First-principles data

We ran SevenNet-0 (machine-learned potential) on the (0001) facet of Ti-Pt-Zn compound Ti2Pt3Zn2 (R-3m) (film 6.6 angstroms in thickness) and found that its surface energy per unit area is 0.87 J m-2.
When neptunium(IV) oxide (Fm-3m) is calculated with r2SCAN, the E_form is -3.69 eV per atom. When NpO2 (Fm-3m) is measured, the formation enthalpy is -1070 kJ/mol (298 K).
We ran r2SCAN on Fe3Ge2Mn2N2V (Fmm2) and found that its magnetization M is 1.14 μB per atom.
When Ti2PdSi2 (P4/mbm) is calculated with PBEsol (remark: without LO-TO splitting), the highest optical phonon frequency at Γ is 476 cm⁻¹.
When the (0 1 0) facet of Al3As2P (Cmc21) (film 10.3 angstroms in thickness) is calculated with r2SCAN, the electron affinity is 3.73 eV.
We ran r2SCAN+rVV10 on the V_{Cr}^0 defect in chromium(III) iodide (P-31m) (24-atom supercell) and found that its total magnetization of the cell is 12 Bohr magnetons and its largest atomic spin magnetic moment is 3.146 Bohr magnetons.
We ran r2SCAN+SOC on the Co-Ag compound Co5Ag3 (P3m1) and found that its density of states within about 0.4 eV of the Fermi energy is 0.727 states/eV per atom, its largest atomic spin magnetic moment is 2.036 Bohr magnetons and its highest atom-resolved orbital moment mL in absolute value is 0.105 Bohr magnetons.
When the Ta_{V} defect in K2NiF4-type O4Sr2V (site fraction 1/5) is calculated with vdW-DF2, the density of states within about 0.4 eV of the Fermi energy is 0.246 states/eV per atom, the spin polarization near the Fermi level is 81.75 %, the total magnetization of the cell is 4.609 Bohr magnetons and the largest atomic spin magnetic moment is 1.035 Bohr magnetons.
When the (11-20) facet of Ca-Au-Al compound CaAu2Al (R-3m) (film 6.7 angstroms in thickness) is calculated with r2SCAN (remark: doubtful), the density of states within about 0.2 eV of the Fermi energy is 0.386 states/eV per atom.
We ran HSE12s on Ag2AlBO4 (I-4) and found that its computed band gap is 2.82 eV.
We ran rVV10 on the V_{Se}^0 defect in Se2SnTe2Ti (P2/m) (pure-element reservoirs, 24-atom supercell) and found that its formation energy E_f is 0.91 eV.
We ran r2SCAN on Fe2Bi3SbF16 (Cm) and found that its largest atomic spin magnetic moment is 3.548 Bohr magnetons and its E_mix (ref. FeBi2F8 and FeSb2F8, both C2/m) is 9.241 meV atom⁻¹.
We ran PBEsol on the Sc_{W} defect in hexagonal tungsten disilicide (P6222) (site fraction 1/9) and found that its computed E_LUMO − E_HOMO is 0.000 eV.
When Ba2PdAu6Si (R-3m) is calculated with r2SCAN, the a-axis lattice constant is 6.664 Å, the c is 18.80 Å, the ρ is 10.96 g/cm^3, the ⟨dNN⟩ is 2.669 Å and the smallest interatomic separation is 2.426 Å.
We ran PBEsol on the (010) surface of La3PAs2 (Immm) (12.1 Å film) and found that its surface energy per unit area is 0.66 J m-2.
We ran mTASK on the (11-20) surface of Al5PAsSb3 (R3m) (6.3 Å film) and found that its ionisation energy is 5.28 eV.